At the vdW-DF-cx level, LiSbTe2 [R-3m] shows an electron effective mass of 0.15 m_0.

At the AM05 level, NaCu3Ru2S6 [C2/m] (remark: doubtful: it includes the strain energy of another functional's geometry) shows a heat of formation of -0.21 eV per atom.

According to MACE-MPA-0 (machine-learned potential), Cs3Cl2I [P-6m2] has a bulk modulus B of 12 GPa.

At the PBE level, ZrNi3C4 (zirconium nickel carbide) [P63/m] shows a heat of formation of 0.52 eV per atom.

At the LDA level, SnSi5 (tin silicide) [Imm2] shows a bulk modulus B of 85 GPa.

According to PET-OMat-S (machine-learned potential), Cd2SSe [R-3m] has a ΔE (vs. P4/mmm phase) of -7.66 meV/atom.

According to PBEsol, ZrHf3O8 [C222] has a mean atomic volume of 13.9 Å³/atom.

At the r2SCAN+rVV10 level, Pb2FeBiO6 (lead iron bismuth oxide) [Fm-3m] (P = 4 GPa) shows a DOS within ~0.2 eV of EF of 0.084 states/eV per atom, a degree of spin polarisation around EF of 30.48 % and a highest spin moment of any atom of 3.982 μB.

At the r2SCAN level, TiGeSiO6 [P2] (uniaxial strain ∥ [001]: -3.6%, transverse dimensions constant) shows an average nearest-neighbor distance of 1.663 angstrom, a smallest first-neighbour distance of oxygen of 1.602 angstrom and a maximum first-shell bond length around oxygen of 1.795 angstrom.

At the PBEsol level, cubic PbCsBr3 [Pm-3m] shows a directionally averaged hole effective mass (harmonic mean) of 0.135 m_0, a modulus of rigidity (Hill average) of 8.71 GPa, a Hill-averaged Young's modulus of 23.00 GPa, an elastic stiffness constant C11 of 51.25 GPa and an elastic stiffness constant C12 of 6.47 GPa. In experiments on PbCsBr3 (Pnma), the hole mass is 0.26 m_e (angle-resolved photoelectron spectroscopy) and the Young's modulus is 15.8 GPa.

According to r2SCAN, Ti3MoN2 (titanium molybdenum nitride) [Imm2] (under biaxial strain of -2% in the (100) plane) (remark: doubtful: the average over energy may be far from the value at the Fermi level itself, and can even change the other way) has a DOS within ~0.2 eV of EF of 0.615 states/eV per atom.

At the r2SCAN level, B2 MgAu [Pm-3m] shows a DOS within ~0.2 eV of EF of 0.259 states/eV per atom, an average electron speed at the Fermi level of 13.64 10⁵ m/s, a modulus of rigidity (Hill average) of 33.12 GPa, a Hill-averaged Young's modulus of 88.70 GPa, an elastic stiffness constant C11 of 111.6 GPa and an elastic stiffness constant C12 of 82.01 GPa.

According to PBE, ordered In0.75Ga0.25 [Cmmm] (remark: doubtful) has an average electron speed at the Fermi level of 11.52 10⁵ m/s.

At the LDA level, hexagonal NiSe [P63/mmc] (remark: doubtful: it includes the strain energy of another functional's geometry) shows a heat of formation of -0.28 eV per atom. In experiments on NiSe (phase not stated), the formation enthalpy is -14.1 kcal/mol, or -0.306 eV/atom (298 K).

At the PBE level, InGa2AlO6 (indium gallium aluminum oxide) [R3] ((0001)-plane biaxial strain: +1.5%, cell clamped out of plane) shows a directionally averaged hole effective mass (harmonic mean) of 1.775 m_0, a total energy per atom referenced to zero strain of 6.619 meV/atom and an avg. in-plane stress (+ = tension) of 6.864 GPa.

At the HSE06 level, ScGaAl2N4 (scandium gallium aluminum nitride) [Pm] (+1.5% uniaxial deformation along [010]) shows a calculated minimum vertical band gap of 4.423 eV.

According to PET-OMat-S+D3(BJ) (machine-learned potential), ordered GaTe0.125Se0.875 [P3m1] has a heat of formation of -0.51 eV per atom.

According to HSE06@PBE, HgZnS2 [P63mc] (+2.4% uniaxial strain along [11-20]) has a calculated minimum vertical band gap of 1.323 eV.

According to MACE-MPA-0 (machine-learned potential), the In-Au-Sn compound InAu2Sn [F-43m] has a heat of formation of 0.02 eV per atom.

According to PBEsol, AgSnN (silver tin nitride) [P63mc] has a mean atomic volume of 15.9 Å³/atom.

According to PBEsol, HfSi2C3 [P3m1] has a density of 6.212 g/cm^3, an average nearest-neighbor distance of 1.930 angstrom, a lattice parameter a of 3.217 angstrom, a c lattice constant of 16.15 angstrom and a mean distance d_avg of the 4 nearest atoms from the Hf site of 2.107 angstrom.

According to revPBE, cubic elpasolite YNaCs2F6 has a mean atomic volume of 20.8 Å³/atom.

According to WC, Cd2NF [R-3m] has a DOS within ~0.2 eV of EF of 0.164 states/eV per atom and an average electron speed at the Fermi level of 2.334 10⁵ m/s.

At the r2SCAN level, Sr2Ca2As2O [Cmm2] shows an electron effective mass of 0.30 m_0.